DFT results

compound  space group  case  method  cell volume per atom [A^3/atom]  experiment
rhombohedral In6MoO12 (indium molybdenum oxide)  R-3  -  PET-OMAD-S (machine-learned potential)  12.3  -
trigonal SrMg2As2 (strontium magnesium arsenide)  P-3m1  -  SevenNet-l3i5 (machine-learned potential)  25.6  -
rhombohedral MoSTe  R3m  -  PBE+D3(BJ)  20.4  -
Ta3Fe2Ge  Fd-3m  -  DFT-PBE  14.8  -
Si2CGe  P3m1  -1% biaxial strain in the (10-10) plane  DFT-PBE  15.4  -
orthorhombic NiCu intermetallic  Cmmm  -  MACE-MPA-0 (machine-learned potential)  11.5  -
trigonal TaWN2 (tantalum tungsten nitride)  P-3m1  -  SevenNet-l3i5 (machine-learned potential)  10.6  -
rhombohedral In2PSb  R3m  ε_[0001] = +0.75%, uniaxial  CHGNet 0.3.0 (machine-learned potential)  30.7  -
monoclinic PtCu2 intermetallic  C2/m  -  DFT-PBEsol  12.7  -
trigonal TiAsCl  P3m1  -  r2SCAN+rVV10  21.5  -
orthorhombic MnCoPd2 intermetallic  Pmmm  -  DFT-PBE  14.1  -
hexagonal Cd2ZnO3 (cadmium zinc oxide)  P-6m2  -  optB86b-vdW  14.5  -
orthorhombic Ag4CuPdIn2 intermetallic  Pmm2  -  SevenNet-0 (machine-learned potential)  17.7  -
rhombohedral Mg2SSe  R3m  -  optB86b-vdW+U  24.5  -
BaCaSb4O12  P-31m  -  DFT-PBEsol  14.6  -
BaSc2ZrS4  C2/m  -0.75% biaxial strain in the (001) plane  MACE-MPA-0 (machine-learned potential)  22.1  -
monoclinic HfO2  P21/c  +2.4% biaxial strain in the (001) plane  DFT-PBEsol  11.6  unstrained HfO2 (P21/c): volume = 11.53 Å³/atom (diffraction)
trigonal Ga3P2Sb  P3m1  biaxial ε_∥ = -1%, (0001) plane  PET-OMAD-S (machine-learned potential)  22.3  -
W2Se3Te  P3m1  -  PBE+rVV10L  21.9  -
orthorhombic Ni2InBi intermetallic  Pmm2  under an applied pressure of 4 GPa  vdW-DF  18.6  -
B1 zirconium(IV) carbide  -  -  DFT-PBE  13.1  volume = 12.98 Å³/atom (298 K, diffraction)
monoclinic HfZrO4 (hafnium zirconate)  Pc  biaxial ε_∥ = -1%, (001) plane  PET-OMAD-S+D3(BJ) (machine-learned potential)  10.7  -
WMoS4  Pm  -  rev-vdW-DF2  18.1  -
wurtzite magnesium telluride  -  under an applied pressure of 4 GPa  PBE+D3(BJ)  30.2  MgTe (P63mc) at ambient pressure: volume = 33.00 Å³/atom (diffraction)
Ga2AlN3  P3m1  at 9 GPa  DFT-PBEsol  10.6  -
monoclinic CdAuP3 (cadmium gold phosphide)  C2/m  -  SevenNet-0 (machine-learned potential)  20.5  -
cubic LaAlO3  Pm-3m  -1.5% uniaxial strain along [110]  PBE+D4  10.7  unstrained LaAlO3 (Pm-3m): volume = 11.08 Å³/atom (diffraction)
rhombohedral SnTiC2 (tin titanium carbide)  R-3m  -  PET-OMat-S (machine-learned potential)  12.0  -
rhombohedral Ge5Si3  R3m  -  Tersoff (force field)  21.6  -
MgZnO2  R3m  -  DFT-PBE  12.4  -
trigonal CdZn5SeTe5  P3m1  -  r2SCAN+D3(BJ)  28.1  -
HfZrTi2O8  C222  -1% uniaxial strain along [010]  DFT-PBEsol  12.6  -